Calculated properties

PBE predicts that VCo2Si6 [P-3m1] has an a of 3.652 Å and a c-axis length of 10.66 Å.
PBEsol predicts that O substituting for N in Li2MnN2 [P-3m1] (1 in 18) has an a of 2.981 Å, a c-axis length of 5.322 Å, an avg. dopant–NN distance (6 neighbors) of 2.002 Å and a relative change in mean atomic volume of -0.294 %.
PBE predicts that ordered Cd0.2Zn0.8S0.8Se0.2 [Cm] has an a of 6.817 Å, a lattice parameter b of 3.936 Å and a c-axis length of 16.49 Å.
rev-vdW-DF2 gives an As-for-Te substitution (As_Te) (next to 3 Sb) in Ge1 Sb2 Te4 [R3m] (sublattice concentration 1/16) an a of 4.236 Å, a c-axis length of 41.22 Å, an avg. dopant–NN distance (3 neighbors) of 2.785 Å and a relative change in mean atomic volume of -2.102 %.
r2SCAN predicts that a Pb-for-Al substitution (Pb_Al) in ordered WAl0.5Ga0.5B [C2] (sublattice concentration 1/5) has an a of 3.241 Å, a lattice parameter b of 13.97 Å, a c-axis length of 3.149 Å, a mean distance between the dopant and the closest atom of 2.551 Å and a relative change in mean atomic volume of 3.007 %.
PBEsol gives a Mg-for-Al substitution (Mg_Al) in CuPt-ordered Ga0.5Al0.5As [R3m] (sublattice concentration 1/7) an a of 4.015 Å, a c-axis length of 19.82 Å, an avg. dopant–NN distance (4 neighbors) of 2.555 Å and a relative change in mean atomic volume of 1.035 %.
PBE+D3(BJ) gives ordered W0.5Mo0.5Se0.25S1.75 [Cm] an a of 24.99 Å, a lattice parameter b of 3.166 Å and a c-axis length of 5.481 Å.
When unstrained MoSe2 (P63/mmc) is measured, a = 3.29 Å. PBE+D3(BJ) gives MoSe2 [P63/mmc] (under -2% of biaxial strain in the (0001) plane) an a of 3.213 Å and a c-axis length of 12.82 Å.
Experimentally, As1 Ta1 (I41md) has a = 3.437, c = 11.656 Å (NbAs type). LDA predicts that As1 Ta1 [I4_1md] has an a of 3.410 Å, a c-axis length of 11.53 Å, a theoretical density of 12.68 g/cm3, an average nearest-neighbour interatomic distance of 2.580 Å and a shortest interatomic distance of 2.580 Å.
As measured, MgSiAs2 (I-42d) has a = 5.908, c = 10.6 Å. PBE predicts that chalcopyrite MgSiAs2 [I-42d] has an a of 5.968 Å and a c-axis length of 10.82 Å.
PBE gives an Al-for-Zn substitution (Al_Zn) in As1 Ge1 P1 Zn1 [R3m] (14.3% Al doping) an a of 4.013 Å, a c-axis length of 19.27 Å, an avg. dopant–NN distance (4 neighbors) of 2.428 Å and a relative change in mean atomic volume of 0.581 %.
In the lab, C (R-3m) shows a = 2.46, c = 10.06 Å (graphite, rhombohedral). In the lab, C (hex, P63/mmc) shows a density of 2.26 g/cm³. rev-vdW-DF2 gives rhombohedral graphite (C) [R-3m] an a of 2.466 Å, a c-axis length of 9.974 Å, a theoretical density of 2.279 g/cm3, an average nearest-neighbour interatomic distance of 1.423 Å and an average layer-to-layer distance of 3.325 Å.
r2SCAN predicts that a sheet of Hf1 S1 Se1 has an a of 3.701 Å, a lattice parameter b of 6.406 Å, an average nearest-neighbour interatomic distance of 2.583 Å, a vertical height h between the lowest and highest atoms of 3.187 Å and an average nearest-neighbor distance around Se (CN = 3) of 2.665 Å.
PBEsol predicts that a N-for-O substitution (N_O) (site 2 of 3) in Hf1 O8 Si3 [C2/m] (6.25% N doping) has an a of 8.542 Å, a lattice parameter b of 5.774 Å, a c-axis length of 4.354 Å, an avg. dopant–NN distance (2 neighbors) of 1.773 Å and a relative change in mean atomic volume of 0.452 %.
PBE gives a P-for-Si substitution (P_Si) (site 2 of 3) in moissanite-6H (SiC) (sublattice concentration 1/24) an a of 3.099 Å, a c-axis length of 15.18 Å, an avg. dopant–NN distance (4 neighbors) of 1.845 Å and a relative change in mean atomic volume of -0.444 %.
PBE+D3(BJ) predicts that Mo2SSe3 [Pmn21] has an a of 3.245 Å, a lattice parameter b of 5.617 Å, a c-axis length of 12.59 Å, a theoretical density of 6.669 g/cm3, an average nearest-neighbour interatomic distance of 2.463 Å and an average layer-to-layer distance of 6.296 Å.
PBE+D3(BJ) gives Zn2NCl [R3m] an a of 3.447 Å, a c-axis length of 19.35 Å, a theoretical density of 4.509 g/cm3, an average nearest-neighbour interatomic distance of 2.053 Å and an average layer-to-layer distance of 6.449 Å.
r2SCAN predicts that Rh2 Ti1 W1 [P4/mmm] has an a of 2.803 Å and a c-axis length of 7.489 Å.
PBEsol predicts that an In-for-Ag substitution (In_Ag) (next to 2 Ag, 2 Cu, 4 Ni and 4 Sn) in Ag1 Cu1 Ni1 Sn1 [Pm] (12.5% In doping) has an a of 5.121 Å, a lattice parameter b of 4.290 Å, a c-axis length of 5.488 Å, an avg. dopant–NN distance (12 neighbors) of 2.847 Å and a relative change in mean atomic volume of 1.747 %.
PBE+D3(BJ) gives ordered In0.5Ga0.5Se0.75Te0.25 [P3m1] an a of 3.975 Å and a c-axis length of 16.37 Å.
PBEsol gives ordered In0.4Ga0.2Al0.4N [Imm2] an a of 3.265 Å, a lattice parameter b of 16.59 Å, a c-axis length of 4.597 Å, a theoretical density of 5.649 g/cm3, an average nearest-neighbour interatomic distance of 1.948 Å and an average nearest-neighbor distance around In (CN = 4) of 2.130 Å.
r2SCAN gives NbW2Mo2C5 [P3m1] an a of 2.936 Å and a c-axis length of 14.20 Å.
PBE gives Cu substituting for Zn (site 1 of 2) in MgCdZn2O4 [Pm] (12.5% Cu) an a of 5.419 Å, a lattice parameter b of 3.365 Å, a c-axis length of 5.877 Å, an avg. dopant–NN distance (4 neighbors) of 2.048 Å and a relative change in mean atomic volume of -0.133 %.
In experiments on LiNbO3 (R3c), a = 5.148 Å (trigonal, single crystal). r2SCAN predicts that ferroelectric LiNbO3 has an a of 5.137 Å and a c-axis length of 13.89 Å.
PBE predicts that C substituting for N (site 3 of 8) in Si5GeN8 [Pm] (1 in 16) has an a of 7.752 Å, a lattice parameter b of 2.976 Å, a c-axis length of 7.744 Å, an avg. dopant–NN distance (3 neighbors) of 1.833 Å and a relative change in mean atomic volume of 1.260 %.
PBE+D3(BJ) gives a Te-for-S substitution (Te_S) (next to 3 Nb) in Nb1 S4 Sn1 [P-3m1] (sublattice concentration 1/16) an a of 3.521 Å, a c-axis length of 11.67 Å, an avg. dopant–NN distance (3 neighbors) of 2.819 Å and a relative change in mean atomic volume of 2.828 %.
PBEsol gives Cd6 S5 Se1 [P-3m1] an a of 3.848 Å and a c-axis length of 18.89 Å.
PBE predicts that FeNiAl2 [Fm-3m] has an a of 5.750 Å, a theoretical density of 5.887 g/cm3, an average nearest-neighbour interatomic distance of 2.490 Å and an average nearest-neighbor distance around Ni (CN = 8) of 2.490 Å.
PBEsol gives a Pb-for-Zr substitution (Pb_Zr) (next to 2 C and 4 N) in C1 N3 Zr4 [Pm-3m] (12.5% Pb doping) an a of 4.655 Å, an avg. dopant–NN distance (6 neighbors) of 2.447 Å and a relative change in mean atomic volume of 4.982 %.
r2SCAN gives Al4 Ni3 Pt1 [P4/mmm] an a of 2.881 Å and a c-axis length of 11.94 Å.
In the lab, Ni (Fm-3m) shows a = 3.52 Å and a density of 8.9 g/cm³ (fcc, 298 K). PBEsol predicts that Ni has an a of 3.462 Å, a theoretical density of 9.399 g/cm3, an average nearest-neighbour interatomic distance of 2.448 Å and an average nearest-neighbor distance around Ni (CN = 12) of 2.448 Å.
PBEsol predicts that Al2 Mg1 [I4_1/amd] (at a (001) biaxial strain of +1.5%) has an a of 5.476 Å and a c-axis length of 7.503 Å.